Calculated properties

According to r2SCAN meta-GGA, monoclinic Hf3TiO8 in P2/m, #10 (3 GPa) has an a of 4.732 Å, a cell parameter along the b axis of 3.148 Å, a cell length c of 9.471 Å, a mass density of 8.372 g/cm3, a mean nearest-neighbour distance of 2.021 Å and a minimum distance from Hf to its nearest neighbors of 2.057 Å.
In experiments on NiGe (Pnma), a = 5.381, b = 3.428, c = 5.811 Å (diffraction, on the paper's own axes). At the DFT (PBEsol) level, orthorhombic nickel germanide (+1.6% uniaxial deformation along [100]) shows an a of 5.399 Å, a cell parameter along the b axis of 3.408 Å, a cell length c of 5.715 Å, a mass density of 8.296 g/cm3, a mean nearest-neighbour distance of 2.328 Å and a minimum distance from Ni to its nearest neighbors of 2.328 Å.
According to DFT (PBE), Ho2Cr15Ga2B3 in R-3m has an a of 8.769 Å and a cell length c of 12.77 Å.
At the DFT (PBE) level, monoclinic TaNb3N4 in Pm, #6 shows an a of 5.655 Å, a cell parameter along the b axis of 3.225 Å, a cell length c of 5.732 Å, a mass density of 8.193 g/cm3, a mean nearest-neighbour distance of 2.053 Å and a β (conventional cell) of 90.46 degrees.
At the DFT (PBE) level, orthorhombic Ho2Y3Fe5Al in Cmcm, #63 shows an a of 4.226 Å, a cell parameter along the b axis of 10.12 Å and a cell length c of 20.32 Å.
According to DFT (PBEsol), trigonal In2GaAlN4 in P3m1, #156 (+1% (0001) biaxial strain) has an a of 3.368 Å, a cell length c of 10.86 Å, a mass density of 5.953 g/cm3, a mean nearest-neighbour distance of 1.998 Å, a minimum distance from In to its nearest neighbors of 2.105 Å and a largest In–ligand distance in the first coordination shell of 2.179 Å.
According to DFT (PBEsol), orthorhombic Fe2Co3PtNi2 in Pmmm, #47 (-3% (001) biaxial strain) has an a of 3.476 Å, a cell parameter along the b axis of 3.490 Å, a cell length c of 7.251 Å, a mass density of 11.34 g/cm3, a mean nearest-neighbour distance of 2.456 Å and a minimum distance from Ni to its nearest neighbors of 2.463 Å.
According to DFT (PBE), tetragonal Ta3Ga2 in P4/mbm, #127 (+2% (110) biaxial strain) has an a of 6.924 Å, a cell length c of 3.585 Å, a mass density of 13.19 g/cm3, a mean nearest-neighbour distance of 2.589 Å, a minimum distance from Ta to its nearest neighbors of 2.624 Å and a largest Ta–ligand distance in the first coordination shell of 2.791 Å.
Experiment gives AuCuSn2 (P-3m1) a = 4.26, c = 5.269 Å (single crystal, X-ray diffraction). According to DFT (PBEsol), trigonal AuCuSn2 in P-3m1, #164 has an a of 4.229 Å, a cell length c of 5.237 Å, a mass density of 10.19 g/cm3, a mean nearest-neighbour distance of 2.669 Å, a minimum distance from Cu to its nearest neighbors of 2.619 Å and a largest Cu–ligand distance in the first coordination shell of 2.719 Å.
According to DFT (PBE), monoclinic NbWV2O8 in P2/m, #10 (+1.5% uniaxial deformation along [100]) has an a of 4.819 Å, a cell parameter along the b axis of 2.927 Å, a cell length c of 9.409 Å, a mass density of 6.341 g/cm3, a mean nearest-neighbour distance of 1.973 Å and a minimum distance from O to its nearest neighbors of 1.936 Å.
Experimentally, W2As3 (C2/m) has a = 13.322, b = 3.277, c = 9.593 Å (295 K, powder XRD, on the paper's own axes). At the DFT (PBE) level, monoclinic W2As3 in C2/m, #12 (+0.8% uniaxial deformation along [100]) shows an a of 13.59 Å, a cell parameter along the b axis of 3.295 Å, a cell length c of 9.725 Å, a mass density of 11.05 g/cm3, a mean nearest-neighbour distance of 2.543 Å and a minimum distance from W to its nearest neighbors of 2.546 Å.
According to r2SCAN meta-GGA, orthorhombic PbSi3C2Ge2 in Cmm2, #35 (-3% uniaxial deformation along [001]) has an a of 6.396 Å, a cell parameter along the b axis of 7.981 Å, a cell length c of 5.211 Å, a mass density of 5.753 g/cm3, a mean nearest-neighbour distance of 2.103 Å and a minimum distance from Pb to its nearest neighbors of 2.502 Å.